Calculated properties

Task: estimate the HSE06 result for a 2D sheet of MnClI (remark: not the ground state).
Answer: computed band gap 3.04 eV

Task: estimate the PW91 result for Al₂GaInP₄ (No. 156).
Answer: volume 22.2 Å³ per atom

Q: What does PET-OMat-S (machine-learned potential) give for a sheet of VSnSe4 (+2% uniaxial strain in its plane, at right angles to a shortest lattice vector, other dimensions held)?
A: The elastic strain energy is 2.759 meV/atom and the 2D uniaxial stress σ (positive in tension) is 1.085 N/m.

Q: What does EAM (force field) give for Ni2Cu5 (C2/m) (+1.2% biaxial strain in the (001) plane)?
A: The elastic strain energy is 1.946 meV/atom and the average in-plane stress (σxx + σyy)/2 (tensile > 0) is 2.146 GPa.

Q: What does PBEsol give for AgK₂SbBr₆ (No. 225) (at a pressure of 3 GPa)?
A: The computed band gap is 0.37 eV.

Q: What does MACE-MPA-0+D3(BJ) (machine-learned potential) give for LuLaK₂Te₄ (No. 12)?
A: The lowest Γ-point phonon frequency excluding acoustic modes (imaginary reported as negative) is 51.14 1/cm.

Q: What does PBEsol give for NiPt₂CoFe₄ (No. 8) (ε_biax = -1.5% in the (001) plane)?
A: The net magnetic moment μ is 1.69 μB/atom.

Q: What does PBEsol give for MnP-type NiSi?
A: The density of states within about 0.2 eV of the Fermi energy is 0.287 states/eV per atom.

Task: estimate the LAK result for L12 Fe3Ga (Pm-3m) (-2.4% uniaxial strain along [001], other dimensions held).
Answer: net magnetic moment μ 1.85 μB/atom

Task: estimate the LAK result for AlSb (No. 123).
Answer: volume 25.1 Å³ per atom
When AlSb (F-43m) is measured, the volume is 28.86 Å³/atom (diffraction).

Q: What does PBEsol give for PbCsCl₃ (No. 160) (ε_biax = +0.5% in the (0001) plane)?
A: The elastic strain energy is 0.083 meV/atom and the average in-plane stress (σxx + σyy)/2 (tensile > 0) is 0.108 GPa.

Task: estimate the PBE result for Al₂GaN₃ (No. 8) (+2% [100] uniaxial strain).
Answer: computed band gap 3.01 eV
Measurements on Al2GaN3 (alloy, P63mc) find a band gap of 4.87 eV (film, optical transmittance and reflectance).

Task: estimate the PBEsol result for MoV₄CAs₄ (No. 156).
Answer: density 7.455 g/cm^3, mean nearest-neighbor separation 2.389 Å, lattice constant a 3.105 Å, c lattice constant 16.31 Å and mean radius of the first coordination shell around the vanadium site 2.445 Å

Q: What does PBE give for ZnHgSeTe (Pmm2) (+4.5% biaxial strain in the (001) plane)?
A: The d_max from Te to its first coordination shell is 2.856 Å and the out-of-plane strain normal to (001) is -5.726 %.

Task: estimate the PBEsol result for CaP₆ (No. 221).
Answer: ΔHf 0.59 eV atom⁻¹

Task: estimate the PBEsol result for Co (No. 225).
Answer: bulk modulus 242 GPa
Experiment gives Co (Fm-3m) a bulk modulus of 182 GPa (300 K).

Task: estimate the PET-MAD-S 1.6 (machine-learned potential) result for SrBiO2Cl (Cmcm).
Answer: arithmetic mean of the Voigt and Reuss shear moduli 18.69 GPa and Young's modulus (Voigt–Reuss–Hill average) 49.31 GPa

Task: estimate the PET-OMat-S+D3(BJ) (machine-learned potential) result for ZnSe (No. 194).
Answer: volume 18.7 Å³ per atom
In experiments on ZnSe (F-43m), the volume is 22.55 Å³/atom (diffraction).

Q: What does PBE give for Pb₅C₃Ge₂ (No. 160) (at a pressure of 3 GPa)?
A: The volumetric strain is -5.929 %.

Q: What does PBE give for Zr₂SSe₃ (No. 5)?
A: The ΔHf is -1.12 eV atom⁻¹.

Task: estimate the SevenNet-l3i5+D3(BJ) (machine-learned potential) result for 4H-CdI₂ (No. 186).
Answer: volume 35.6 Å³ per atom
As measured, CdI2 (P3m1) has a volume of 35.47 Å³/atom (diffraction).

Task: estimate the PBE result for Al₆AgCo₃Ir₂ (No. 164).
Answer: ΔHf -0.55 eV atom⁻¹

Task: estimate the PBE result for TiMnY₂O₆ (No. 123).
Answer: computed band gap 0.00 eV

Task: estimate the PBEsol result for LiOH (No. 160) (-1.5% [0001] uniaxial strain) (remark: doubtful).
Answer: shortest bond length from O to its first coordination sphere 0.984 Å and d_max from O to its first coordination shell 0.984 Å